{"compound": "BeGa2O4", "space_group": "Fd-3m", "method": "r2SCAN", "ρ [g/cm^3]": 5.62, "E_coh [eV per atom]": 5.22}
{"compound": "WS2–MoS2 alloy (20% MoS2) doped with Ta to 10^16.8 cm⁻³, grown at 800 °C, anion share 1 and a hydrogen partial pressure of 10^−4 bar, with a post-growth anneal at 675 °C", "method": "VASP (PBEsol with hybrid band edges)", "remark": "hydrogen from H2 or its compound with the anion, whichever gives it the lower chemical potential; in holes, at the solubility limit", "log10 doping limit (cm⁻³)": 19.10}
{"compound": "B11 TiCu", "system": "(110) surface plane", "method": "PBE", "surface energy per unit area [J/m^2]": 1.82}
{"compound": "rhombohedral KHgF3", "space_group": "No. 160", "method": "r2SCAN", "magnetic moment per atom [μ_B/atom]": 0.00}
{"compound": "PrFeSi2", "space_group": "P21/m", "method": "r2SCAN", "V/N [Å3/atom]": 17.9, "measured": "PrFeSi2 (Cmcm): volume 17.55 Å³/atom (diffraction)"}
{"compound": "rhombohedral Y2PaPO4", "space_group": "No. 166", "method": "r2SCAN", "calculated energy band gap [eV]": 0.89}
{"compound": "tetragonal BaRhGe3", "space_group": "No. 107", "system": "(112) surface plane", "method": "PBE", "surface energy per unit area [J/m^2]": 0.77}
{"compound": "Al26Ga10N36 with the C–Si pair defect", "method": "HSE06 configuration-coordinate curves (equal parabolas), with PBE+U band edges corrected to HSE06", "barrier to non-radiative hole capture [eV]": 0.0390}
{"compound": "TiN gate on 1.8 nm HfO2 with a 0.5 nm SiO2 interfacial layer, 2 N in the oxygen plane and 4 Pt in the plane of contact", "method": "Our DFT code (PBE)", "Vth [V]": 0.476, "log₁₀(J_gate) [A/cm²]": -3.55, "channel sheet carrier density [10¹²/cm²]": 3.93, "effective work function of the gate electrode (Φm,eff) [eV]": 4.67, "ideal work of adhesion [J/m^2]": 3.63}
{"compound": "Os3Au/Ru(0001) at −1% strain, 300 °C, 10000 Pa", "method": "Our DFT code (PBE)", "lowest swap energy with the first subsurface layer [eV]": -0.32, "barrier to reaction between OH and H [eV]": 0.92, "log10 of the surface cleaning time in seconds": 1.45}
{"compound": "orthorhombic Zr2GeAs3", "space_group": "No. 26", "method": "r2SCAN", "magnetic moment per atom [μ_B/atom]": 0.00}
{"compound": "cubic ThOs", "space_group": "No. 221", "method": "PBE", "V/N [Å3/atom]": 22.7}
{"compound": "Se dopant in Al32Ga14B2N48 under an applied strain of −2%", "method": "HSE (32% exact exchange)", "energy relative to the unstrained binaries [meV per cation]": 125}
{"compound": "Ca3PN", "space_group": "Pnma", "method": "r²SCAN+rVV10", "calculated smallest direct band-gap energy Eg,dir [eV]": 1.51}
{"compound": "Si: the Si(001) surface with 3 O added, structure 936a05", "method": "Our DFT code (PBEsol)", "ΔE vs. initial structure [eV]": -2.97}
{"compound": "H|Ge2|H at −2.5% strain with 6×10¹² electrons per cm²", "method": "Our DFT code (LDA, rigid bands)", "Stark-induced change in the band gap [meV]": -9, "Vg [V]": 1.60, "capacitive equivalent thickness [nm]": 2.15}
{"compound": "Al3Sc alloyed with 4% Nb occupying Sc sites", "method": "VASP (PBEsol), unrelaxed", "anti-phase boundary (APB) energy on the cross-slip plane [mJ/m²]": 475, "solute-induced change in lattice parameter [%]": -0.574}
{"compound": "monoclinic Na2Ge4O9", "space_group": "No. 5", "method": "r2SCAN", "ρ [g/cm^3]": 4.51, "energy relative to competing phases [meV per atom]": 51, "E_coh [eV per atom]": 4.73, "measured": "Na2Ge4O9 (P63/m): density 4.41 g/cm³ (single crystal, 300 K)"}
{"compound": "trigonal YF3", "space_group": "No. 165", "method": "r2SCAN", "V/N [Å3/atom]": 11.5, "measured": "YF3 (Pnma): volume 11.96 Å³/atom (diffraction)"}
{"compound": "cubic Th4C3N", "space_group": "No. 221", "method": "r2SCAN", "V/N [Å3/atom]": 18.9}
{"compound": "L12 ScIr3", "space_group": "Pm-3m", "method": "PBE", "ρ [g/cm^3]": 16.85, "energy relative to competing phases [meV per atom]": -41, "E_coh [eV per atom]": 7.13, "Fermi-level density of states [per eV per atom]": 1.17}
{"compound": "cubic Ba2ZnSb", "space_group": "No. 225", "method": "r2SCAN", "ρ [g/cm^3]": 5.32, "energy relative to competing phases [meV per atom]": 200, "E_coh [eV per atom]": 2.74, "Fermi-level density of states [per eV per atom]": 1.00}
{"compound": "tetragonal TlCu2Se2", "space_group": "No. 139", "system": "(103) surface plane", "method": "PBE", "vacuum work function [eV]": 4.74}
{"compound": "M'-LuTaO4", "space_group": "P2/c", "method": "r2SCAN", "V/N [Å3/atom]": 11.9, "measured": "volume 11.92 Å³/atom (diffraction)"}
{"compound": "impurity atom of calcium in the Al9Ga27N36 lattice", "method": "HSE06 with charge correction, and PBE+U band edges corrected to HSE06", "defect level above the VBM [eV]": 0.8996}
{"compound": "rhombohedral LaNbN2", "space_group": "No. 166", "method": "r2SCAN", "formation energy from the elements [eV per atom]": -1.36}
{"compound": "Yb3Ag2Te4", "space_group": "F-43m", "method": "r²SCAN+rVV10", "ρ [g/cm^3]": 8.14, "energy relative to competing phases [meV per atom]": 37, "E_coh [eV per atom]": 3.78, "Fermi-level density of states [per eV per atom]": 0.33}
{"compound": "tetragonal NaAlSi", "space_group": "No. 129", "system": "(001) surface plane", "method": "r²SCAN+rVV10", "vacuum work function [eV]": 2.18}
{"compound": "hexagonal NaBaSb", "space_group": "No. 189", "method": "r²SCAN+rVV10", "formation energy from the elements [eV per atom]": -1.07}
{"compound": "CuSe", "space_group": "P-3m1", "system": "(0001) surface", "method": "r2SCAN", "vacuum work function [eV]": 5.54}
{"compound": "ThCr2Si2-type KNi2Se2", "method": "PBE", "magnetic moment per atom [μ_B/atom]": 0.00}
{"compound": "cubic Pd6Tl2H", "space_group": "No. 225", "method": "r2SCAN", "ρ [g/cm^3]": 12.94, "E_coh [eV per atom]": 3.71, "Fermi-level density of states [per eV per atom]": 0.502}